LiSr3IrO6 (space group C2/c, monoclinic) | r2SCAN and HSE06 | static dielectric constant κ: 13.7
SnSbF5 (space group Cc, monoclinic) | r²SCAN | static dielectric constant κ: 23.9
MgMn2O4 (space group I41/amd, tetragonal) | r2SCAN+U and HSE06 | static dielectric constant κ: 10.1
Nb2Pt3S8 (space group Pbam) | r²SCAN | static dielectric constant κ: 13.7
Sr2ZnHfS5 (space group Cmc21, orthorhombic) | r²SCAN | static dielectric constant κ: 21.6
LiVSi2O6 (space group C2/c, monoclinic) | r2SCAN+U and HSE06 | static dielectric constant κ: 8.6
Cu2Mn(AsO4)2 (space group P-1, triclinic) | r2SCAN+U and HSE06 | static dielectric constant κ: 17.4
Bi2CuMnO6 (space group C2, monoclinic) | r2SCAN+U and HSE06 | static dielectric constant κ: 39.4
Dy2O2S (space group P-3m1) | r²SCAN | static dielectric constant κ: 13.0
YAuS2 (space group P63/mmc, hexagonal) | r2SCAN and r2SCAN+rVV10 (remark: has imaginary modes) | static dielectric constant κ: 9.6
PbS2 (space group I4/mcm, tetragonal) | r²SCAN | static dielectric constant κ: 81.2
Rb2NiF4 (space group I4/mmm, tetragonal) | r2SCAN+U and HSE06 | static dielectric constant κ: 5.5
rhombohedral Bi2Se3 (space group R-3m) | r2SCAN and r2SCAN+rVV10 | static dielectric constant κ: 57.9 [observed: static permittivity 96 (in the basal plane, 298 K, free-carrier (Drude) part separated, infrared reflectance oscillator fit)]
PbCo3(P2O7)2 (space group P21/c, monoclinic) | r2SCAN+U and HSE06 | static dielectric constant κ: 12.4
TiSn2O4 (space group P42/mbc, tetragonal) | r²SCAN | static dielectric constant κ: 101.0
CoMoTeO6 (space group P21212, orthorhombic) | r2SCAN+U+rVV10 and HSE06 | static dielectric constant κ: 14.5 [observed: static permittivity 10.07 (polycrystal, kHz capacitance)]
MgCd3O4 (space group Cmmm, orthorhombic) | r²SCAN | static dielectric constant κ: 18.6
BeSnSb2 (space group I-42d, tetragonal) | r2SCAN and r2SCAN+rVV10 | static dielectric constant κ: 15.0
HoHSe (space group P-6m2, hexagonal) | r²SCAN | static dielectric constant κ: 13.5
Co(PF6)2 (space group P-1) | r2SCAN+U+rVV10 and HSE06 | static dielectric constant κ: 4.2
SbO2 (space group Pna21) | r²SCAN | static dielectric constant κ: 18.3 [observed: static permittivity 10.1 (cervantite, at 1.75-2 MHz)]
Ca3MnO4 (space group C2/m, monoclinic) | r2SCAN+U and HSE06 | static dielectric constant κ: 18.5
Ba2LaRuO6 (space group C2/m, monoclinic) | r2SCAN and HSE06 | static dielectric constant κ: 28.3
K2CdSb(SH)S3 (space group P-1, triclinic) | r2SCAN and r2SCAN+rVV10 | static dielectric constant κ: 8.0